{"formula": "α-iron", "xc": "PBEsol", "unit-cell parameter a [Å]": 2.788, "theoretical density [g/cm^3]": 8.561, "mean NN distance [Å]": 2.414, "experiment": "a = 2.932 Å (bcc, high-temperature, above 1394 C), density = 7.8 g/cm³ (bcc)"}
{"formula": "ZrMoH", "sg": "#38", "xc": "revPBE", "N(E) within ~0.2 eV of EF [states/eV per atom]": 0.640, "mean magnitude of the group velocity on the Fermi surface [10⁵ m/s]": 4.801}
{"formula": "BaSrPb2O6", "sg": "#123", "xc": "PBE", "formation energy [eV/atom]": -1.63}
{"formula": "ordered GaP0.75As0.25", "sg": "#38", "case": "at 6 GPa", "xc": "r2SCAN", "hole eff. mass (directional harmonic avg.) [m_0]": 0.216}
{"formula": "indium(III) phosphide (InP)", "xc": "PBE+D3(BJ)", "bulk modulus K [GPa]": 65, "experiment": "bulk modulus = 72.5 GPa"}
{"formula": "RuCo2NiSi8", "sg": "#65", "xc": "PBEsol", "unit-cell parameter a [Å]": 7.611, "unit-cell edge length b [Å]": 11.00, "unit cell dimension c [Å]": 3.793, "theoretical density [g/cm^3]": 5.251, "mean NN distance [Å]": 2.317, "shortest bond length from Co to its first coordination sphere [Å]": 2.287}
{"formula": "HfWSn2O8", "sg": "Pmmm", "xc": "PBE", "volume [Å^3/atom]": 12.7}
{"formula": "MgTiO3", "sg": "I4/mcm", "xc": "LDA", "calculated E_gap [eV]": 2.11, "experiment": "MgTiO3 (geikielite, R-3): band gap = 3.7 eV"}
{"formula": "WAl", "sg": "#63", "xc": "PBEsol", "N(E) within ~0.2 eV of EF [states/eV per atom]": 0.619, "mean magnitude of the group velocity on the Fermi surface [10⁵ m/s]": 3.921}
{"formula": "ScInGa2O6", "sg": "#146", "case": "-0.75% biaxial strain parallel to (0001)", "xc": "PBEsol", "calculated smallest valence-to-conduction band gap at the same k-point [eV]": 3.038}
{"formula": "FePtNi2", "sg": "#25", "xc": "PBEsol", "volume [Å^3/atom]": 12.0}
{"formula": "indium monosulfide (InS)", "sg": "#194", "xc": "r2SCAN+D3(BJ)", "calculated smallest valence-to-conduction band gap at the same k-point [eV]": 1.193, "experiment": "InS (Pnnm): smallest direct gap = 2.45 eV (single crystal, 290 K, electroreflectance)"}
{"formula": "gallium sesquisulfide (Ga2S3)", "sg": "#167", "case": "+3.6% biaxial strain parallel to (0001)", "xc": "PBE", "unit-cell parameter a [Å]": 6.432, "unit cell dimension c [Å]": 16.45, "theoretical density [g/cm^3]": 3.984, "mean NN distance [Å]": 2.471, "shortest bond length from Ga to its first coordination sphere [Å]": 2.471, "longest center-to-vertex distance in the Ga coordination polyhedron [Å]": 2.597, "experiment": "unstrained Ga2S3 (Cc): density = 3.65 g/cm³ (298 K)"}
{"formula": "zircon-type BTaO4", "xc": "PBEsol", "volume [Å^3/atom]": 8.9, "experiment": "volume = 8.82 Å³/atom (diffraction)"}
{"formula": "In5Al3P7As", "sg": "#8", "case": "-1.5% biaxial strain parallel to (001)", "xc": "PBEsol", "longest center-to-vertex distance in the In coordination polyhedron [Å]": 2.589, "out-of-plane strain normal to (001) [%]": 1.625}
{"formula": "Li2FeCoP2", "sg": "#115", "case": "-0.5% biaxial strain parallel to (001)", "xc": "PBE", "out-of-plane strain normal to (001) [%]": 0.294}
{"formula": "CaCdZn10", "sg": "#191", "case": "+1.2% axial strain in the [11-20] direction", "xc": "r2SCAN", "unit cell dimension c [Å]": 8.441, "theoretical density [g/cm^3]": 6.671, "mean NN distance [Å]": 2.653, "shortest bond length from Ca to its first coordination sphere [Å]": 3.021, "longest center-to-vertex distance in the Ca coordination polyhedron [Å]": 3.414, "strain averaged over the two transverse directions [%]": -0.702}
{"formula": "Cu6TaVSe8", "sg": "#115", "case": "+2% biaxial strain parallel to (001)", "xc": "PBEsol", "volume [Å^3/atom]": 22.2}
{"formula": "YRuBi", "sg": "#216", "xc": "vdW-DF2", "remark": "without LO-TO splitting", "highest phonon wavenumber at q = 0 (without LO–TO splitting) [cm⁻¹]": 132}
{"formula": "Mg3ZnO4", "sg": "Cmmm", "case": "-2.4% uniaxial strain along [010]", "xc": "PBE", "volume [Å^3/atom]": 9.7}
{"formula": "K2TaPO6", "sg": "#225", "xc": "LDA", "hole eff. mass (directional harmonic avg.) [m_0]": 1.310}
{"formula": "CuAu-ordered InGaP2", "sg": "P-4m2", "xc": "WC", "calculated E_gap [eV]": 0.86, "experiment": "Ga0.5In0.5P (alloy, F-43m): band gap = 1.98 eV"}
{"formula": "Cu2Ti3TeP6O24", "sg": "#146", "case": "+3% biaxial strain parallel to (0001)", "xc": "r2SCAN", "total energy per atom referenced to zero strain [meV per atom]": 14.13, "average in-plane stress (tensile positive) [GPa]": 5.961}
{"formula": "K6Si2O7", "sg": "P21/c", "case": "+1.6% uniaxial strain along [010]", "xc": "PBEsol", "calculated E_gap [eV]": 3.66}
{"formula": "WHf3O8", "sg": "#12", "case": "with the lattice vectors of WTi3O8", "xc": "AM05+U", "N(E) within ~0.4 eV of EF [states/eV per atom]": 0.427}
{"formula": "BaSrTiZrO6", "sg": "#216", "xc": "PBE", "volume [Å^3/atom]": 13.7}
{"formula": "HfO2", "sg": "P42/nmc", "case": "+4.5% shear strain between [100] and [001]", "xc": "PBE", "mean NN distance [Å]": 2.054, "shortest bond length from O to its first coordination sphere [Å]": 2.049, "longest center-to-vertex distance in the O coordination polyhedron [Å]": 2.073}
{"formula": "Ag2KInF6", "sg": "#225", "xc": "PBEsol", "remark": "doubtful", "hole eff. mass (directional harmonic avg.) [m_0]": 4.630}
{"formula": "ordered CoGa0.5Al0.5", "sg": "#123", "case": "+3% axial strain in the [110] direction", "xc": "PBEsol", "unit-cell parameter a [Å]": 2.877, "unit cell dimension c [Å]": 5.570, "theoretical density [g/cm^3]": 7.732, "mean NN distance [Å]": 2.438, "shortest bond length from Ga to its first coordination sphere [Å]": 2.436, "longest center-to-vertex distance in the Ga coordination polyhedron [Å]": 2.487}
{"formula": "K2Zn6O7", "sg": "P42/mnm", "case": "+1.5% biaxial strain in the (100) plane, other dimensions held", "xc": "PBEsol", "total energy per atom referenced to zero strain [meV per atom]": 1.797, "average in-plane stress (tensile positive) [GPa]": 2.570}
{"formula": "β-PbO2", "sg": "P42/mnm", "xc": "HSE06", "calculated E_gap [eV]": 0.00, "experiment": "optical gap = 1.7 eV (β)"}
{"formula": "SrCaNb2O6", "sg": "#225", "xc": "MACE-MPA-0 (machine-learned potential)", "lowest ω_opt(Γ) (< 0 if imaginary) [cm⁻¹]": -180.4}